Computed values

HSE gives UPS (P4/nmm) a maximum local spin moment of 1.851 μ_B. In experiments on it, the ordered moment is 1.6 μB (ZrSiS type, for U).

HSE predicts that Re substituting for Sc in thortveitite (Sc2Si2O7) (C2/m) (1 in 8) (remark: doubtful: two programs disagree under PBEsol) has a maximum local spin moment of 1.271 μ_B.

HSE gives RuCoPbO6 (P312) a maximum local spin moment of 1.032 μ_B.

DD-RSH-CAM gives chlorine at the oxygen position (next to 1 W) in Ba$_{2}$WMoO$_{8}$ (I$\bar{4}$) (1 of 16 replaced) (remark: doubtful: differences from other cells or methods may come from unequal k-meshes, smearings or other settings) a maximum local spin moment of 0.433 μ_B.

GGA-PBEsol predicts that the (11-20) surface of AgCuF6 (R-3) (10.5 Å film) (remark: doubtful) has a maximum local spin moment of 0.200 μ_B.

HISS predicts that the (110) surface of CoCr2Se4 (C2/m) (3.4 Å film) has a maximum local spin moment of 3.321 μ_B.

HSE predicts that MnAgIn$_{2}$Se$_{4}$ (I$\bar{4}$2m) has a maximum local spin moment of 4.448 μ_B.

GGA-PBEsol predicts that sodium at the magnesium position in B3 magnesium telluride (1 of 16 replaced) has a maximum local spin moment of 0.085 μ_B.

r²SCAN gives SnBi$_{11}$Se$_{9}$O$_{12}$ (Amm2) (remark: doubtful) a maximum local spin moment of 0.000 μ_B.

r²SCAN predicts that melilite Sr$_{2}$CoGe$_{2}$O$_{7}$ has a maximum local spin moment of 2.530 μ_B. In experiments on Sr2CoGe2O7 (P-421m), the ordered moment is 2.81 μB (for Co, 2.5 K, neutron powder diffraction).

optPBE-vdW predicts that Ce$_{2}$AuP$_{2}$O (C2/m) has a maximum local spin moment of 0.755 μ_B.

M05 predicts that tantalum substituting for uranium in Cs2US4 (I4/mmm) (on 1 of 5 sublattice sites) has a maximum local spin moment of 0.109 μ_B.